DFT results

| Compound | Symmetry | Case | Functional | Remark | Result | lab value |
|---|---|---|---|---|---|---|
| PbSn₅Se₆ | No. 12 | neutral Fᵢ center, 36-atom cell, chemical potentials of the pure elements | LDA | - | defect formation enthalpy ΔH_f -2.46 eV | - |
| SrAgCrTe₃(001) surface | No. 11 | 9.4 Å thick film | optB88-vdW | - | net magnetic moment μ 0.51 μB per atom | - |
| MgPt₃ | No. 221 | - | HSE06 | - | mean atomic volume 15.0 Å³/atom | MgPt3 (P4/mmm): volume 14.00 Å³/atom (diffraction) |
| ZrS2Br2 | - | neutral S vacancy (site 2 of 2) in a sheet, 30-atom cell, from the pure elements | HSE06 | - | defect formation enthalpy ΔH_f 0.29 eV | - |
| BaMg₂Bi₂ | No. 139 | - | PBEsol | - | mean atomic volume 31.5 Å³/atom | BaMg2Bi2 (P-3m1): volume 33.63 Å³/atom (diffraction) |
| Ta₂MoSe₄Te₂ | No. 156 | neutral Ta_Mo center, 36-atom cell, chemical potentials of the pure elements | rVV10 | doubtful: the cells may differ in a second way, such as a distortion that only some of them made, so their differences needn't come from the stated change | defect formation enthalpy ΔH_f 0.00 eV | - |
| LaPd4Sn6 | I-42m | (001) surface, 5.0 Å film | r2SCAN | - | vacuum work function 4.34 eV | - |
| B₅P₂AsSb₂(112̄0) surface | No. 160 | 5.2 Å thick film | PBEsol | - | vacuum work function 5.28 eV | - |
| K₂VFCl₄ | No. 123 | Hf_V center, 1 of 4 replaced | r2SCAN | - | a 7.264 angstrom; unit cell dimension c 3.989 angstrom; average distance from the dopant site to its 2 nearest neighbors 2.000 angstrom; lattice volume change on a per-atom basis 2.800 % | - |
| Hg5SSeTe3 | Cm | neutral S-on-Te antisite (site 2 of 3), 30-atom cell | LDA | - | calculated HOMO-LUMO energy gap ΔE_HL 0.000 eV | - |
| Ca₃NiIn₃Ge₂(101̄0) surface | No. 189 | 12.6 Å thick film | PBEsol | - | vacuum work function 3.28 eV | - |
| KCuTe(112̄0) surface | No. 194 | 4.4 Å thick film | r2SCAN | - | CBM depth below vacuum 1.74 eV | - |
| TiSn₂PtSe₈ | No. 1 | neutral V_Sn center (site 2 of 2), 24-atom cell, chemical potentials of the pure elements | HSE06 | doubtful: it includes the strain energy of another functional's geometry | defect formation enthalpy ΔH_f 1.97 eV | - |
| NbMo3 | R-3m | (0001) surface, 3.7 Å film | PBEsol | - | surface formation energy 3.14 J m⁻² | - |
| MgAl₁₁N₈As₄ | No. 156 | intermediate pair configuration | PET-OMat-S (machine-learned potential) | - | E_int of the pair (< 0 for attraction) 0.432 eV | - |
| LaTi₂Rh₂ | No. 139 | - | HSE06 | - | density of states within about 0.4 eV of the Fermi energy 0.733 states/eV per atom | - |